Calculated properties

Within PBEsol, CsYF4 (space group R-3m) is found to have an E_form of -3.70 eV/atom.
Within r2SCAN, Bi1 Mg3 Sb1 (space group P3m1, trigonal) (+1.6% biaxial strain in (0001), no Poisson relaxation) (remark: without LO-TO splitting) is found to have a maximum zone-center phonon frequency (no LO-TO splitting) of 239 cm⁻¹.
As measured, Mg (P63/mmc) has a volume of 23.79 Å³/atom (diffraction). hcp Mg (space group P63/mmc) was studied in PBE, where its V/N equals 22.9 Å³ per atom.
Within PBE, Ge2 Ru1 Si2 Zr1 (space group C2, monoclinic) (uniaxial strain ∥ [010]: -2%) (remark: doubtful: the average over energy may be far from the value at the Fermi level itself, and can even change the other way) is found to have an electronic density of states near the Fermi level (within about 0.2 eV) of 0.291 states/eV per atom.
A two-dimensional (2D) nanosheet of ordered BaSn0.5Ge0.5S2 was studied in HSE06@PBE, where its calculated band-gap energy equals 0.83 eV.
Within PBEsol, Ge2 Mg1 N4 Pb1 (space group Cm, monoclinic) is found to have a V/N of 13.8 Å³ per atom.
Experimentally, Al (Fm-3m) at ambient pressure has a volume of 16.60 Å³/atom (diffraction). Al (at 4 GPa) was studied in EAM (force field), where its V/N equals 15.8 Å³ per atom.
Within PBEsol, MgZnTe2 (space group R3m) is found to have a V/N of 30.5 Å³ per atom.
ZrHfSi4 (space group F222) was studied in PET-OMat-S (machine-learned potential), where its E_form equals -0.51 eV/atom.
Within PBEsol, the Ir-Rh-Co compound IrRhCo2 (space group Cm, monoclinic) (uniaxial strain ∥ [010]: +2%, transverse dimensions constant) is found to have a calculated band-gap energy of 0.00 eV.
Within HSE06@PBE, cesium rubidium oxide (CsRbO) (space group F-43m, cubic) is found to have a calculated minimum direct band gap of 3.707 eV.
Within MACE-MPA-0 (machine-learned potential), Ge1 O6 Si2 (space group C222, orthorhombic) (uniaxial strain ∥ [100]: +1.6%) is found to have an E_strain of 1.493 meV per atom and an applied uniaxial stress (σ > 0 for tension) of 2.035 GPa.
Sn2CGe (space group R3m) was studied in PBEsol, where its lattice parameter a equals 3.901 Å, its unit-cell edge length c equals 19.84 Å, its theoretical density equals 6.139 g/cm3 and its mean NN distance equals 2.316 Å.
Within PBEsol, a two-dimensional (2D) nanosheet of tungsten rhenium molybdenum oxide (W2ReMoO8) is found to have a lattice parameter a of 5.661 Å, a unit cell dimension b of 9.727 Å, a mean NN distance of 2.022 Å, a thickness t measured between outermost atomic centres of 2.435 Å, a minimum distance from O to its nearest neighbors of 2.018 Å and a distance from O to its farthest first-shell neighbor of 2.047 Å.
Bi2 S1 Te2 (space group R-3m, rhombohedral) ((0001)-plane biaxial strain: +1.6%) was studied in PBE+D3(BJ), where its E_strain equals 3.284 meV per atom and its mean in-plane stress (negative in compression) equals 1.118 GPa.
Within PBE, barium tantalum titanium oxide (Ba3TaTi2O9) (space group P4/mmm, tetragonal) (uniaxial strain ∥ [110]: +3%) is found to have a mean transverse normal strain of -0.739 %.
Fe9Pt2Pd (space group P4/mmm) was studied in EAM (force field), where its c44 equals 85.46 GPa.
fluorite-type PtIn2 ((001)-plane biaxial strain: +1%) was studied in PBE, where its electronic density of states near the Fermi level (within about 0.2 eV) equals 0.402 states/eV per atom, its mean carrier speed at the Fermi energy equals 10.91 10⁵ m/s, its E_strain equals 1.575 meV per atom and its mean in-plane stress (negative in compression) equals 1.115 GPa.
Within PBE, hafnium cobalt carbide (Hf2Co21C6) (space group Fm-3m, cubic) is found to have a magnetic moment of 0.62 μ_B/atom.
tin tungsten oxide (SnWO5) (space group Pmm2, orthorhombic) (at 12 GPa) was studied in MACE-MPA-0 (machine-learned potential), where its V/N equals 13.5 Å³ per atom.
Zr2Mo2C3Si (space group P63mc) (+0.75% uniaxial strain along [1-100]) was studied in PBEsol, where its V/N equals 12.6 Å³ per atom.
Within r²SCAN+D4, KCdF3 (space group Pm-3m) (on the lattice of KZnF3) (remark: doubtful) is found to have a directionally averaged hole effective mass (harmonic mean) of 0.825 m_e.
BaCaTi2O6 (space group P4/mmm) (+0.8% uniaxial strain along [110]) was studied in r2SCAN, where its lattice parameter a equals 3.943 Å, its unit-cell edge length c equals 7.832 Å, its theoretical density equals 5.034 g/cm3, its mean NN distance equals 2.107 Å, its minimum distance from Ba to its nearest neighbors equals 2.775 Å and its distance from Ba to its farthest first-shell neighbor equals 2.855 Å.
the Cs-Bi compound Cs3Bi (space group Fm-3m, cubic) was studied in PBEsol, where its shear modulus (VRH average) equals 5.01 GPa, its isotropic Young's modulus in the Voigt–Reuss–Hill (VRH) scheme equals 12.94 GPa, its c11 equals 12.51 GPa, its c12 equals 9.26 GPa and its c44 equals 10.15 GPa.